With DFT (r2SCAN), we obtain for BeZn2O3 (Imm2, orthorhombic) a calculated smallest direct gap of 2.320 eV.
With hybrid DFT (HSE06), we obtain for Ga2Al5P4As3 (R3m, rhombohedral) (lattice parameters set to Ga2Al5P4Sb3 values) a calculated smallest direct gap of 1.567 eV.
Calculations on SrBePH (P3m1, trigonal) with HSEsol yield a calculated smallest direct gap of 3.059 eV.
With hybrid DFT (HSE06), we obtain for PdCaF6 (R-3, rhombohedral) a calculated smallest direct gap of 4.360 eV.
Calculations on chalcopyrite ZnSiP2 (under 5 GPa) with DFT-PBEsol yield a calculated smallest direct gap of 1.044 eV. In experiments on ZnSiP2 (I-42d) at ambient pressure, the smallest direct gap is 3.03 eV (80 K, thermoreflection).
Calculations on Ca2Al2Se5 (P-3m1) (+1.5% biaxial strain in the (0001) plane) with rVV10 yield a calculated smallest direct gap of 0.442 eV.
Calculations on RbTaSCl4 (C2, monoclinic) ((010)-plane biaxial strain: +1%) with r²SCAN50 yield a calculated smallest direct gap of 6.380 eV.
Calculations on InAl2As2P (P3m1, trigonal) with GW (G0W0@HSE06) yield a calculated smallest direct gap of 2.113 eV.
With DD-r²SCANH, we obtain for Li2HfI6 (R-3, rhombohedral) a calculated smallest direct gap of 3.875 eV.
Calculations on SrTe (P63/mmc) (+2.4% uniaxial strain along [11-20]) with rMGGAC yield a calculated smallest direct gap of 2.875 eV. When unstrained SrTe (Fm-3m) is measured, the smallest direct gap is 3.6 eV (optical spectroscopy).
Calculations on Cs5AuO2Te (P4/mmm) with PBEsol+U yield a calculated smallest direct gap of 1.236 eV.
Calculations on LaAlSeS (Pm, monoclinic) ((001)-plane biaxial strain: -0.8%) with rSCAN yield a calculated smallest direct gap of 1.161 eV.
Calculations on stannite-type Cu2ZnGeS4 with hybrid DFT (HSE06) yield a calculated smallest direct gap of 1.640 eV. Measurements on it find a band gap of 2.25 eV (stannite, 300 K, direct).
Calculations on CaPdO3 (P6322, hexagonal) with DD-PBE0 yield a calculated smallest direct gap of 3.738 eV.
With BLYP, we obtain for BaSiP2O8 (C2/m) a calculated smallest direct gap of 5.755 eV.
Calculations on LiZrIrSn (F-43m, cubic) with PBEsol+SOC yield a calculated smallest direct gap of 1.848 eV.